Computed values

r²SCAN+SOC predicts that tetragonal PbZnTe2 [I4/mcm] (external pressure of 4 GPa) has an average volume per atom of 26.5 Å³ per atom.
GGA-PBE gives RbAgF3 [Pm-3m] (started as Cmmm) an average volume per atom of 17.6 Å³ per atom. Experiment gives RbAgF3 (I4/mcm) a volume of 16.94 Å³/atom (diffraction).
HSE06@PBE gives Y2O3 [R-3c] a calculated energy band gap of 6.10 eV. When Y2O3 (Ia-3) is measured, the band gap is 5.6 eV (approximate).
revPBE gives zinc-blende AgCl (remark: doubtful: it includes the strain energy of another functional's geometry) a relative energy (rocksalt phase = 0) of -65.79 meV per atom.
r²SCAN gives cubic Si [Ia-3] a lowest Γ-point phonon frequency excluding acoustic modes (imaginary reported as negative) of 175.0 cm-1.
r²SCAN gives rhombohedral ordered Cd0.2Hg0.2Zn0.6S [R3m] a calculated energy band gap of 1.17 eV.
r²SCAN gives orthorhombic KNaNiF4 [Fmm2] (biaxial ε∥ = +1%, (110) plane) a maximum local spin moment of 1.704 μB, a strain energy of 0.501 meV per atom and a direction-averaged in-plane stress σip (positive for tension) of 0.906 GPa.
GW (G0W0@PBEsol) predicts that MgZn3O4 [P3m1] (-2% biaxial strain in the (0001) plane) has a calculated energy band gap of 2.48 eV. In the lab, Mg0.25Zn0.75O (alloy, wurtzite, P63mc) shows a band gap of 3.8 eV (film, 300 K, optical absorption).
GGA-PBE gives rhombohedral Ga5Al2P2As5 [R3m] (+1.5% [1-100] uniaxial strain) an average strain perpendicular to the loading direction of -0.321 %.
r²SCAN predicts that K2NaAlF6 [Fm-3m] (-2.25% biaxial strain in the (111) plane) has a lowest Γ-point phonon frequency excluding acoustic modes (imaginary reported as negative) of 58.33 cm-1, an ε∞ (isotropic average) of 1.964, a long-wavelength refractive index n∞ averaged over polarisation directions of 1.401 and an extraordinary minus ordinary refractive index of 0.000. Measurements on unstrained K2NaAlF6 (Fm-3m) find a refractive index of 1.376 (at 589 nm).
GGA-PBE predicts that tetragonal Sr2ZrNbO6 [P4/mmm] has a DOS near EF (about ±0.2 eV) of 0.215 states/eV per atom.
PBE0@PBE predicts that rhombohedral BiAlO3 [R3m] (external pressure of 2.5 GPa) has a calculated energy band gap of 4.64 eV.
bond-order (force field) gives CdZn7Te8 [R3m] a lowest Γ-point phonon frequency excluding acoustic modes (imaginary reported as negative) of 20.98 cm-1.
GGA-PBE gives HfMoN2 [P-6m2] an incompressibility of 285 GPa.
GGA-PBE predicts that tetragonal SnCdSe2 [P4/mmm] (-2.4% [001] uniaxial strain) has an average volume per atom of 25.2 Å³ per atom.
GGA-PBE gives orthorhombic SnNi2P2 [Cmcm] a maximum local spin moment of 0.000 μB.
GGA-PBE gives trigonal ordered W0.5Mo0.5N [P3m1] (uniaxial ε_[0001] = +2.25%, ε⊥ = 0) a DOS near EF (about ±0.2 eV) of 0.709 states/eV per atom, a strain energy of 11.06 meV per atom and a uniaxial tensile stress (negative in compression) of 13.38 GPa.
optB88-vdW gives TiSnS2Se2 [P2/m] (-3% biaxial strain in the (100) plane) an average volume per atom of 22.8 Å³ per atom.
GGA-PBEsol gives tetragonal ordered Ga0.75Al0.25P [P-4m2] a calculated min. direct gap of 1.486 eV.
PET-OMat-S (machine-learned potential) predicts that monoclinic HfIr2NiSi4 [Pm] has an incompressibility of 165 GPa.
r²SCAN gives LaPt3B [P6/mmm] an average volume per atom of 17.6 Å³ per atom.
GGA-PBE predicts that rhombohedral BaTiO3 [R3m] (biaxial ε∥ = +3%, (0001) plane) has an out-of-plane strain normal to (0001) of -0.556 %.
HSE03 gives Pb3ZrTi2O9 [P4/mmm] a calculated energy band gap of 2.60 eV.
GGA-PBE predicts that trigonal B3NPAs [P3m1] has a directional harmonic mean hole mass ⟨1/mh*⟩⁻¹ of 0.284 m_e.